Simulation summary

| formula | symmetry | case | method | remark | result | measured |
|---|---|---|---|---|---|---|
| LaAgSb | P6<sub>3</sub>/mmc | - | hybrid DFT (HSE06) | - | theoretical E<sub>g</sub> 0.00 eV | - |
| dolomite CaMgC<sub>2</sub>O<sub>6</sub> | R-3 | under uniaxial strain of +1.6% in the [11-20] direction | rev-vdW-DF2 | - | volume per atom 11.0 Å³/atom | unstrained CaMgC2O6 (R-3): volume = 10.72 Å³/atom (diffraction) |
| FeAu<sub>4</sub>Cu<sub>3</sub> | Pmmm | - | DFT-PBEsol | without LO-TO splitting | highest Γ-point phonon frequency 222 cm⁻¹ | - |
| C<sub>32</sub>H<sub>34</sub>N<sub>2</sub>O<sub>2</sub>S<sub>2</sub> | P-1 | under 4.5 GPa | PBEsol+D3(BJ) | - | volume per atom 7.1 Å³/atom | C32H34N2O2S2 (P-1) at ambient pressure: volume = 9.44 Å³/atom (173 K, diffraction) |
| TiNb<sub>3</sub>Co<sub>7</sub>Cu | R3m | under uniaxial strain of -4.5% in the [11-20] direction | DFT-PBEsol | - | volume per atom 12.0 Å³/atom | - |
| Cs<sub>2</sub>CuSnTeSe<sub>3</sub> | Cm | - | MACE-MPA-0 (machine-learned potential) | without LO-TO splitting | highest Γ-point phonon frequency 210 cm⁻¹ | - |
| TiZrVTe<sub>6</sub> | Cm | +0.8% (001) biaxial strain | hybrid DFT (HSE06) | - | density of states N(E) averaged over approximately E<sub>F</sub> ± 0.2 eV 0.186 states/eV per atom; spin polarization P close to the Fermi level 8.30 %; highest spin magnetic moment among all atomic sites 1.981 Bohr magnetons | - |
| CdHg<sub>3</sub>Te<sub>4</sub> | I-42m | - | DFT (r2SCAN) | - | volume per atom 35.4 Å³/atom | - |
| CdZn<sub>2</sub>O<sub>3</sub> | P3m1 | - | PBEsol+D3 | doubtful: it includes the strain energy of another functional's geometry | enthalpy of formation -1.32 eV per atom | - |
| C<sub>14</sub>H<sub>12</sub>CoN<sub>2</sub>O<sub>10</sub> | P-1 | under 2 GPa | DFT (LDA) | - | highest spin magnetic moment among all atomic sites 2.552 Bohr magnetons | - |
| VSnTaS<sub>6</sub> | Cm | - | r2SCAN+D3(BJ) | - | Ta-site bond length averaged over the 6 nearest neighbours 2.463 Å | - |
| Ta<sub>3</sub>Pd | Cmmm | - | PET-OMat-S (machine-learned potential) | - | bulk modulus K 193 GPa | - |
| NbNi<sub>7</sub> | Fm-3m | - | PBEsol+DMFT | - | maximum dynamically screened moment of a d shell in the paramagnetic state 0.352 Bohr magnetons; max. instantaneous d moment 1.744 Bohr magnetons; ratio of the quasiparticle effective mass to the band mass 1.779 | - |
| Y<sub>2</sub>LaScS<sub>6</sub> | C2/m | - | SevenNet-0 (machine-learned potential) | - | lowest optical phonon frequency at Γ (imaginary shown as negative) 60.04 cm⁻¹ | - |
| Sn<sub>3</sub>Mg<sub>2</sub>Se<sub>2</sub>Te<sub>3</sub> | Immm | - | PET-MAD-S 1.6 (machine-learned potential) | - | volume per atom 28.0 Å³/atom | - |
| Ga<sub>3</sub>Al<sub>5</sub>PAs<sub>7</sub> | Pm | - | DFT (LDA) | - | theoretical E<sub>g</sub>^dir 0.981 eV | - |